First-principles data

## Ba2WInO6 (space group Fm-3m), on the lattice of Ba2WAlO6
r2SCAN results
calculated band gap E$_{g}$: 0.00 eV

## In$_{2}$AsP (space group P4/mmm, no. 123), [001]–[110] shear strain: +2.25%
HSE06 results
calculated band gap E$_{g}$: 0.00 eV

## Sc-Zr-Bi compound ScZrBi (space group I4/mmm, no. 139), under biaxial strain of -4.5% in the (110) plane
LDA results
calculated band gap E$_{g}$: 0.00 eV

## BaHfAs$_{2}$O$_{8}$ (space group P$\bar{3}$m1, no. 164), constrained to the BaHfV$_{2}$O$_{8}$ lattice
HSE06 results
calculated band gap E$_{g}$: 5.29 eV

## HgI$_{2}$ (mercury iodide) (space group Cmc2$_{1}$, no. 36)
HSE06@PBE results
calculated band gap E$_{g}$: 2.83 eV
experimental value: band gap = 2.39 eV (β)

## Li$_{2}$MgSnS$_{4}$ (lithium magnesium tin sulfide) (space group I$\bar{4}$, no. 82)
r2SCAN results
calculated band gap E$_{g}$: 3.05 eV

## Ga$_{2}$SiSe (space group I$\bar{4}$2d, no. 122)
PBEsol results
calculated band gap E$_{g}$: 0.98 eV

## ScGa$_{2}$N$_{3}$ (scandium gallium nitride) (space group Amm2, no. 38)
HSE06 results
calculated band gap E$_{g}$: 1.98 eV

## NaScS$_{2}$ (sodium scandium sulfide) (space group R$\bar{3}$m, no. 166), [11$\bar{2}$0] axis strained by +3%, remaining dimensions unchanged
DD-r2SCANH results
calculated band gap E$_{g}$: 3.13 eV

## B8 BeSe
r2SCAN results
calculated band gap E$_{g}$: 0.75 eV
experimental value: BeSe (F-43m): band gap = 4.2 eV

## Mg-Zn compound MgZn$_{2}$ (space group C2/c, no. 15), under biaxial strain of +0.5% in the (001) plane
PBEsol results
calculated band gap E$_{g}$: 0.00 eV
experimental value: unstrained MgZn2 (phase not stated): band gap = 0 eV (metallic, no gap)

## Ni-Au-Ag-Sn compound Ni$_{2}$AuAgSn$_{4}$ (space group P2/m, no. 10)
PBEsol results
calculated band gap E$_{g}$: 0.00 eV

## Sc$_{2}$CI$_{2}$ (space group R$\bar{3}$m, no. 166), initial symmetry R$\bar{3}$m
LDA results
calculated band gap E$_{g}$: 0.00 eV

## SeO$_{2}$Cl$_{2}$ (space group Fdd2, no. 43)
PBEsol+D3 results
calculated band gap E$_{g}$: 2.29 eV

## Mo-Mn-Al compound MoMn$_{2}$Al$_{5}$ (space group I4/mmm, no. 139), uniaxially strained by -3% along [100]
r2SCAN results
calculated band gap E$_{g}$: 0.00 eV

## Sc3IrO6 (space group R-3), -0.5% biaxial strain in the (0001) plane
HSE06 results
calculated band gap E$_{g}$: 3.87 eV

## Ti2FeCu (space group P4/mmm)
r2SCAN-L results
calculated band gap E$_{g}$: 0.00 eV

## chalcopyrite MgSiAs$_{2}$, [100]–[001] shear strain: +1.5%
GW (G0W0 from r2SCAN) results
calculated band gap E$_{g}$: 1.87 eV
experimental value: unstrained MgSiAs2 (I-42d): optical gap = 1.83 eV (at an unstated temperature)

## C$_{14}$H$_{8}$Se$_{2}$ (space group P2$_{1}$/c, no. 14), under biaxial strain of -1% in the (100) plane
B3PW91 results
calculated band gap E$_{g}$: 3.56 eV

## BaCrO4 (space group I41/a), at 2.5 GPa
HSE06 results
calculated band gap E$_{g}$: 4.13 eV
experimental value: BaCrO4 (Pnma) at ambient pressure: band gap = 2.6 eV

## CdHgSe$_{2}$ (cadmium mercury selenide) (space group R3m, no. 160)
LDA results
calculated band gap E$_{g}$: 0.00 eV

## Cd$_{3}$Mg$_{2}$STe$_{4}$ (space group Cm, no. 8)
HSE12s results
calculated band gap E$_{g}$: 2.02 eV

## Ti-Rh compound Ti$_{2}$Rh (space group I4/mmm, no. 139), at 10 gigapascals
HSE06 results
calculated band gap E$_{g}$: 0.00 eV
experimental value: Ti2Rh (phase not stated) at ambient pressure: band gap = 0 eV (a metal, no gap)

## MgBeSi$_{2}$As$_{4}$ (space group I$\bar{4}$, no. 82)
HSE06 results
calculated band gap E$_{g}$: 1.80 eV